Simulation summary

According to PET-OMAD-S (machine-learned potential), Zr5Nb2N7 [C2/m] has a bulk modulus K of 252 GPa.
According to PET-OMat-S (machine-learned potential), γ-Nb4N3 [I4/mmm] (-2.4% biaxial strain in the (001) plane) has a strain-induced change in total energy of 30.25 meV atom⁻¹ and an average in-plane stress (tensile positive) of -17.39 GPa.
According to r2SCAN, BaMnSb2 [I4/mmm] has a highest spin moment of any atom of 4.021 Bohr magnetons. Experimentally, it has an ordered moment of 3.95 μB (for Mn, at 4 K, by neutron diffraction, on a single crystal).
At the PBEsol level, AgInV2O6 [P4/mmm] (at 16 GPa) shows a volume per atom of 10.0 Å^3/atom.
According to PBE+D3(BJ), 1T-HfS2 [P-3m1] (-2% uniaxial strain along [1-100]) has a mean strain normal to the load axis of 0.339 %.
At the PET-OMAD-S (machine-learned potential) level, AlInN2 [R3m] (+1% biaxial strain in the (0001) plane) shows a volume per atom of 13.1 Å^3/atom.
At the r2SCAN level, NbWAl6 [P4/mmm] (at 4 GPa) (remark: without LO-TO splitting) shows a highest optical phonon frequency at Γ of 395 1/cm.
At the PET-OMat-S+D3(BJ) (machine-learned potential) level, tetragonal PbTiO3 [P4mm] (-1.5% uniaxial strain along [110]) (remark: doubtful: it relaxed to a cell whose proportions differ from the given one's by over 8%) shows a volume per atom of 13.1 Å^3/atom. When unstrained PbTiO3 (P4mm) is measured, the volume is 12.66 Å³/atom (90 K, diffraction).